{"compound": "MnSO4·H2O", "space_group": "#15", "method": "r²SCAN+U", "largest atomic moment [μB]": 4.25, "magnetisation [T]": 0.00, "lead of parallel spins over the best other order [meV per magnetic atom]": -6}
{"compound": "Fe1 O6 Pt3", "space_group": "#65", "method": "r²SCAN+U", "largest atomic moment [μB]": 3.54, "magnetisation [T]": 0.00, "lead of parallel spins over the best other order [meV per magnetic atom]": -4.4}
{"compound": "Cu1 I4 Mn1 Rb1", "space_group": "#82", "method": "r²SCAN+U", "largest atomic moment [μB]": 4.52, "magnetisation [T]": 0.00, "lead of parallel spins over the best other order [meV per magnetic atom]": -1.5}
{"compound": "KCo2ScS4", "space_group": "P-3m1", "method": "DFT-r2SCAN", "largest atomic moment [μB]": 2.29, "magnetisation [T]": 0.00, "lead of parallel spins over the best other order [meV per magnetic atom]": -87}
{"compound": "Li2CuF6", "space_group": "P42/mnm", "method": "DFT-r2SCAN", "largest atomic moment [μB]": 0.56, "magnetisation [T]": 0.00, "lead of parallel spins over the best other order [meV per magnetic atom]": -9.4}
{"compound": "Co3 Y1", "space_group": "#166", "method": "DFT-PBE", "largest atomic moment [μB]": 1.53, "magnetisation [T]": 0.71, "size of the spin polarisation at Fermi level [%]": 67, "lead of parallel spins over the best other order [meV per magnetic atom]": 42, "observed": "ordered moment 0.65 μB (for Co, 50 K, neutron powder diffraction), net moment 0.45 μB/atom (by vibrating-sample magnetometry, on a powder)"}
{"compound": "Br2 Mo1 S2 V1", "space_group": "#44", "method": "r²SCAN+D4", "largest atomic moment [μB]": 1.10, "magnetisation [T]": 0.09, "lead of parallel spins over the best other order [meV per magnetic atom]": 1}
{"compound": "TiNbFe4", "space_group": "F-43m", "method": "DFT-r2SCAN", "largest atomic moment [μB]": 2.44, "magnetisation [T]": 1.05, "size of the spin polarisation at Fermi level [%]": 3}